Compound; Symmetry; System; Functional; Remark; E_vac − E_CBM [eV]; expt.
rhombohedral lithium niobate; R3c, rhombohedral; (11-20) facet, 5.2 Å thick; PBE; -; 2.76; LiNbO3 (R3c): electron affinity = 1.5 eV
InGaSSe; -; Mg substituting for In in a sheet, 1 in 9; HSE06@PBE; doubtful; 5.49; -
Pb2SeTe; R-3m, rhombohedral; (11-20) facet, 8.9 Å thick; HSE06; -; 3.60; -
wurtzite gallium nitride; P63mc, hexagonal; (10-10) facet, 5.6 Å thick; PBE; -; 3.91; electron affinity = 4.06 eV ((10-10) face, scanning tunnelling spectroscopy in vacuum)
gallium oxide; -; (100) film, thickness ≈ 12 Å; r2SCAN; -; 4.23; -
wurtzite indium antimonide; -; (10-10) facet, 8.0 Å thick; PBEsol; -; 3.94; InSb (phase not stated): electron affinity = 4.59 eV (77 K)
BiSbSTe2; -; sheet; HSE06; doubtful; 4.19; -
WSeTe; P-3m1, trigonal; sheet, 4L; PBE+D3(BJ); -; 3.45; -
antimony telluride; R-3m, rhombohedral; sheet, 3L; r2SCAN+D4; -; 4.25; -
PdPtSe2S2; -; sheet; RPBE; -; 3.90; -
BaSrF4; Pmn21; (100) surface, 4.0 Å film; PBE; -; 1.41; -
GaAlP2; R3m, rhombohedral; (11-20) facet, 5.8 Å thick; WC; -; 4.97; -
HgZnSSe; P3m1, trigonal; (11-20) facet, 4.0 Å thick; rSCAN; -; 3.83; -
PbSiGe2; R3m, rhombohedral; (11-20) facet, 4.2 Å thick; PBE; -; 4.34; -
WMoS2Se2; Pm, monoclinic; sheet, 2L; r2SCAN+rVV10; doubtful; 5.09; -
InGa2AsSb2; P3m1, trigonal; (11-20) facet, 4.4 Å thick; PBE; -; 3.82; -